Computed values

Compound & Symmetry & System & observed & Method & Remark & Result \\
\hline
NbZrCrN3 & I4mm & -1% biaxial strain in the (001) plane & - & GGA-PBE & - & average volume per atom 10.7 A^3/atom \\
cubic ThO$_{2}$ & Fm$\bar{3}$m, no. 225 & - & formation enthalpy -1226.4 kJ/mol (fluorite, 298 K, combustion calorimetry) & SevenNet-l3i5 (machine-learned potential) & - & formation energy -3.90 eV atom⁻¹ \\
hexagonal PtAu & P$\bar{6}$m2, no. 187 & +0.75% (0001) biaxial strain & - & r²SCAN & - & Fermi velocity averaged over the Fermi surface 7.726 10⁵ m/s; E(ε) − E(0) 1.596 meV/atom; mean in-plane stress σ$_{∥}$ (positive = tensile) 2.300 GPa \\
trigonal NbW$_{3}$S$_{7}$Se & P3m1, no. 156 & - & - & GFN1-xTB (tight binding) & without LO-TO splitting & highest-frequency Γ mode without LO–TO splitting 443 1/cm \\
Ti3AlGe & Pm-3m & - & - & PET-MAD-S 1.6 (machine-learned potential) & - & softest optical mode frequency at q = 0 (negative if unstable) -130.6 1/cm \\
Na2Zr2MnF14 & C2/m & - & - & r²SCAN & - & largest on-site spin moment 3.270 μ_B \\
trigonal AgYSe$_{2}$ & P3m1, no. 156 & - & - & GGA-PBE & without LO-TO splitting & highest-frequency Γ mode without LO–TO splitting 201 1/cm \\
rhombohedral GeSb$_{2}$Te$_{4}$ & R$\bar{3}$m, no. 166 & +1% uniaxial deformation along [1$\bar{1}$00] & - & LDA & doubtful & mean density of states in a window of roughly ±0.2 eV centred on E$_{F}$ 0.333 states/eV per atom \\
hexagonal SiC & P6$_{3}$/mmc, no. 194 & -2% uniaxial deformation along [11$\bar{2}$0] & - & GGA-PBE & - & softest optical mode frequency at q = 0 (negative if unstable) 151.8 1/cm \\
hexagonal ordered RuSn$_{0.5}$Si$_{0.5}$ & P$\bar{6}$m2, no. 187 & - & - & revTPSS & doubtful: it includes the strain energy of another functional's geometry & formation energy 0.01 eV atom⁻¹ \\
monoclinic Cu$_{2}$In$_{2}$S$_{3}$Se & C2, no. 5 & +0.5% uniaxial deformation along [010] & - & GGA-PBEsol & - & softest optical mode frequency at q = 0 (negative if unstable) 66.58 1/cm \\
monoclinic Pt$_{2}$Co$_{2}$SiGe$_{3}$ & Pm, no. 6 & - & - & r²SCAN & doubtful: it includes the strain energy of another functional's geometry & formation energy -0.35 eV atom⁻¹ \\
Cd2AsBr & P3m1, trigonal & - & - & SevenNet-0 (machine-learned potential) & - & elastic modulus C$_{44}$ 2.54 GPa; ν$_{H}$ 0.351; longitudinal wave speed c$_{L}$ in a polycrystal 1.902 km s⁻¹; polycrystalline transverse sound velocity 0.912 km s⁻¹; Debye temperature derived from elastic moduli 95.12 K \\
tetragonal NbZr$_{2}$SiO$_{8}$ & P$\bar{4}$m2, no. 115 & lattice parameters set to NbZr$_{2}$TiO$_{8}$ values & - & GGA-PBE & - & mean nearest-neighbour distance 1.998 angstrom; mean distance d$_{avg}$ of the 4 nearest atoms from the Si site 1.953 angstrom \\
LaCrGe3 & P63/mmc & -3% uniaxial strain along [11-20] & unstrained LaCrGe3 (P63/mmc): volume 19.20 Å³/atom (295 K, diffraction) & PET-OMat-S (machine-learned potential) & - & average volume per atom 19.0 A^3/atom \\
hexagonal PdNiSi & P$\bar{6}$2m, no. 189 & +4.5% uniaxial deformation along [0001] & - & GGA-PBEsol & - & mean transverse normal strain -1.842 % \\
YInNi2O6 & R3 & - & - & PET-OMat-S (machine-learned potential) & without LO-TO splitting & highest-frequency Γ mode without LO–TO splitting 547 1/cm \\
alpha-Si$_{3}$N$_{4}$ & P31c, no. 159 & -1.5% (11$\bar{2}$0) biaxial strain & unstrained Si3N4 (P31c): optical gap 5.6 eV (powder, diffuse reflectance edge) & HSE06@PBE & - & calculated E$_{gap}$ 5.96 eV \\
hexagonal ReSTe & P$\bar{6}$m2, no. 187 & at 8 GPa & ReSTe (F-43m) at ambient pressure: volume 21.11 Å³/atom (296 K, diffraction) & PBE+D3(BJ) & - & average volume per atom 18.0 A^3/atom \\
orthorhombic Ta$_{2}$TiMoS$_{8}$ & Pmm2, no. 25 & -0.5% (010) biaxial strain & - & optB88-vdW & - & calculated E$_{gap}$ 0.00 eV \\
hexagonal Li$_{8}$IrO$_{6}$ & P6$_{3}$cm, no. 185 & - & - & MACE-MPA-0 (machine-learned potential) & - & elastic modulus C$_{44}$ 33.12 GPa; ν$_{H}$ 0.302; longitudinal wave speed c$_{L}$ in a polycrystal 5.268 km s⁻¹; polycrystalline transverse sound velocity 2.808 km s⁻¹; Debye temperature derived from elastic moduli 433.0 K \\
monoclinic ordered Ta$_{0.4}$Nb$_{0.6}$C & C2/m, no. 12 & - & - & TPSS & - & calculated E$_{gap}$ 0.00 eV \\
Ga2AlSb3 & I-4m2 & - & - & GGA-PBEsol & - & isotropic shear modulus μ (Hill approximation) 30.37 GPa; VRH-averaged elastic modulus E 76.36 GPa; elastic modulus C$_{11}$ 98.14 GPa; elastic modulus C$_{12}$ 20.76 GPa; elastic modulus C$_{13}$ 38.23 GPa \\
CrIr3 & Pm-3m & - & - & LDA & - & mean density of states in a window of roughly ±0.2 eV centred on E$_{F}$ 0.710 states/eV per atom; Fermi velocity averaged over the Fermi surface 5.564 10⁵ m/s; spin polarization ratio near the Fermi energy 37.39 %; largest on-site spin moment 1.460 μ_B \\